Q: What does the study of doping limits (r2SCAN+rVV10, against HSE06's band edges) give for Cd3BeTe4 (space group P-43m)?
A: The n-type doping limit below the conduction-band bottom is 0.39 eV, the p-type doping limit above the valence-band top is -0.40 eV and the higher doping limit is 0.39 eV.

Task: estimate the G0W0 from r2SCAN result for berlinite (AlPO4) (space group P3_121).
Answer: calculated excess of the least direct gap over the band gap by G0W0, before the exciton 0.08 eV

Task: estimate the DFT-r2SCAN result for Ba2PrGaS5 (space group Fmmm).
Answer: formation energy -2.0 eV per atom

Q: What does PET-MAD give for Zr2Zn2In (space group Cmmm) (temperature: 1200)?
A: The difference between the largest and the smallest expansion along the cell's axes, from 300 K to 1200 K, in dynamics under a universal potential is 7.5 10⁻⁶/K.

Task: estimate the DFT-HSE06 result for Li2SrTa2O7 (space group I4/mmm).
Answer: calculated least direct gap 4.16 eV
As measured, Li2SrTa2O7 (Cmcm) has an optical gap of 3.9 eV (roughly, at an unstated temperature, by diffuse reflectance, on a powder).

Task: estimate the DFT-r2SCAN result for Li2SiOS2 (space group Cmc2_1).
Answer: net magnetic moment 0.0 μB per atom

Task: estimate the DFT-r2SCAN result for the (0001) SrLa4Si3O13 surface (space group P6_3) (remark: may be polar).
Answer: surface energy 1.8 J/m²

Task: estimate the DFT-r2SCAN result for ZrFe3Si2 (space group C2/m).
Answer: formation energy -0.5 eV per atom

Task: estimate the DFT-r2SCAN result for Hf2MnCo5B2 (space group P4/mbm).
Answer: bulk modulus 215 GPa

Q: What does DFT-HSE06 give for BaZn(SeO3)2 (space group P2_1/c)?
A: The calculated band gap is 5.2 eV.
In the lab, BaZn(SeO3)2 (monoclinic) shows an optical gap of 3.8 eV.

Q: What does DFT-r2SCAN give for the (310) surface of Ru2O5 (space group C2/c)?
A: The surface energy is 1.2 J/m².

Task: estimate the HSE06+D3 result for Ga4BiAs3 (space group P-43m).
Answer: calculated least direct gap 0.45 eV, calculated band gap with spin-orbit coupling 0.11 eV, density 6.17 g/cm³ and energy above competing phases 60 meV/atom